B2 PtAl in Pm-3m | WC | density of states within about 0.2 eV of the Fermi level 0.336 states/eV per atom | mean Fermi velocity 9.424 10⁵ m/s
MgHgZnTe3 in Imm2 | vdW-DF-C09 | hole mass (harmonic mean over directions) 0.195 m_e
ZnSnSb2 in I-42d | r²SCAN | formation energy -0.11 eV/atom
Mn2PtIn in F-43m | PBEsol | magnetic moment 0.09 μB/atom [expt.: Mn2PtIn (inverse tetragonal Heusler, I-4m2): saturation moment per atom = 0.4 μB (1.8 K, magnetometry)]
Ba2GaNbO6 in P4/mmm, -2.4% uniaxial strain along [100], other dimensions held | r²SCAN | lowest optical phonon at the zone centre (negative if imaginary) -131.1 cm⁻¹
ZnAl2O4 in Cmcm | PBEsol | hole mass (harmonic mean over directions) 1.418 m_e | shear modulus (Hill average) 75.73 GPa | Young's modulus (Hill average) 203.5 GPa | Poisson's ratio (Hill average) 0.343 | longitudinal speed of sound in a polycrystal 7.965 km/s [expt.: ZnAl2O4 (gahnite, Fd-3m): shear modulus = 95.1 GPa (Voigt-Reuss-Hill average, Brillouin scattering); ZnAl2O4 (spinel, Fd-3m): Young's modulus = 242 GPa (ceramic, fully dense)]
Co5Al4 in I4/mmm | r²SCAN | density of states within about 0.2 eV of the Fermi level 0.411 states/eV per atom | spin polarisation near the Fermi level -24.14 % | largest spin moment on one atom 1.522 μB
NbV5C3 in P31m | PBEsol | formation energy -0.50 eV/atom